According to r²SCAN, HfSi (Cmmm) has an average volume per atom of 17.5 A^3/atom. Experiment gives HfSi (Pnma) a volume of 16.97 Å³/atom (diffraction).
At the MACE-MPA-0 (machine-learned potential) level, Fe2Ni (C2/m) shows an average volume per atom of 11.6 A^3/atom.